First-principles data

orthorhombic AuCu2Sn (Cmcm), (110) slab, 10.0 Å film by PBE (remark: doubtful) → density of states within about 0.2 eV of the Fermi level 0.372 states/eV per atom
orthorhombic titanium monoboride (TiB) (Pnma), (010) slab, 7.6 Å film by PBEsol → work function 3.9 eV
Y2Al3SnSi (Cm), (010) surface, 4.1 Å film by PET-OMAD-S (machine-learned potential) → surface energy 1.1 J/m2
Ga2AlP2As (P3m1), (11-20) surface, 7.9 Å film by PBE → calculated smallest direct gap 1.535 eV
MgCu2-type BaPd2, neutral oxygen in an interstitial position (O_i), 24-atom cell by r2SCAN+rVV10 → density of states within about 0.4 eV of the Fermi level 0.308 states/eV per atom
orthorhombic SnSiO4 (C222_1), (110) slab, 10.5 Å film by PBE → ionization energy 8.3 eV
CrTaO4 (Cmmm), neutral Ta-on-Cr antisite, under -3% of biaxial strain in the (001) plane ({001} on the underlying tetragonal axes), 24-atom cell, from the pure elements by PBEsol (remark: doubtful: it includes the strain energy of another functional's geometry) → formation energy -1.2 eV
face-centered cubic elemental silver by PBEsol → volume 17 Å³/atom; vs measured: volume 17.05 Å³/atom (293 K, diffraction)